Computed values

At the mBEEF level, Sr₂AsBr [R3̄m, rhombohedral] (+1.2% biaxial strain parallel to (0001)) shows a volume of 34.5 Å³ per atom.
At the HSE03 level, Ta₃Nb₅Mo₄ [I4/mmm, tetragonal] shows a volume of 17.0 Å³ per atom.
At the HISS level, In₃GaTe₄ [Cmcm, orthorhombic] shows a volume of 32.3 Å³ per atom.
According to r²SCAN, VB2 [R-3m] (+0.8% uniaxial strain along [0001]) has a volume of 8.3 Å³ per atom. When unstrained VB2 (P6/mmm) is measured, the volume is 7.82 Å³/atom (diffraction).
At the r2SCAN+rVV10 level, Sc₆Al₂CN [Fm3̄m, cubic] shows a volume of 17.6 Å³ per atom.
At the PET-OMAD-S (machine-learned potential) level, BaCdW₂O₈ [I4̄m2, tetragonal] shows a volume of 16.8 Å³ per atom.
At the optB86b-vdW level, Sb₂Se₂Te [R3m, rhombohedral] (-2% uniaxial deformation along [0001]) shows a volume of 28.5 Å³ per atom. When unstrained Sb2Se2Te (R3m) is measured, the volume is 28.79 Å³/atom (diffraction).
According to GGA-PBEsol, CsSrBiBr₆ [P312, trigonal] (+0.8% biaxial strain parallel to (112̄0)) has a volume of 44.0 Å³ per atom.
At the DFT-LDA level, Ba3SrNb2O9 [P-3m1] (+1.2% biaxial strain in the (0001) plane) shows a volume of 15.1 Å³ per atom. As measured, unstrained Ba3SrNb2O9 (P63/mmc) has a volume of 16.33 Å³/atom (diffraction).
According to PET-OMat-S (machine-learned potential), NbAuLi [Cmme, orthorhombic] has a volume of 17.2 Å³ per atom.
At the PBEsol+SOC level, IrLiIn₂ [Fm3̄m, cubic] shows a volume of 16.8 Å³ per atom. Experimentally, IrLiIn2 (Fm-3m) has a volume of 16.88 Å³/atom (diffraction).
At the HSE level, Y₂TeH₄ [R3̄m, rhombohedral] shows a volume of 13.7 Å³ per atom.
At the r²SCAN level, Ca₄Pd₄ZnAg [C2/m, monoclinic] shows a volume of 21.5 Å³ per atom.
According to HSE, LaNi₂As₂ [P3̄m1, trigonal] has a volume of 18.7 Å³ per atom.
According to HISS, Hf2TaNbGe2 [Immm] has a volume of 18.1 Å³ per atom.
At the MACE-MPA-0 (machine-learned potential) level, BaZrCu [P4/nmm, tetragonal] (remark: doubtful: it relaxed to a cell whose proportions differ from the given one's by over 8%) shows a volume of 29.2 Å³ per atom.
At the r2SCAN-L level, CaLaPdAu [F4̄3m, cubic] shows a volume of 24.5 Å³ per atom.
According to r2SCAN+D3(BJ)-ATM, LiLuSiCO6 [R3] has a volume of 11.3 Å³ per atom.
At the r²SCAN level, Zr₃W [Immm, orthorhombic] shows a volume of 21.1 Å³ per atom.
At the r²SCAN level, Mg2GeO4 [I-42d] shows a volume of 12.1 Å³ per atom. Experiment gives Mg2GeO4 (Fd-3m) a volume of 10.01 Å³/atom (diffraction).
According to r2SCAN+SOC, Au6TeSe6 [R-3m] has a volume of 23.6 Å³ per atom.
According to GGA-PBEsol, Zn₂PAt [I4̄2d, tetragonal] has a volume of 26.0 Å³ per atom.
At the r²SCAN level, In₂GaBi₃ [Cm, monoclinic] shows a volume of 28.8 Å³ per atom.
According to optB88-vdW, TiRh₇ [Fm3̄m, cubic] has a volume of 14.3 Å³ per atom.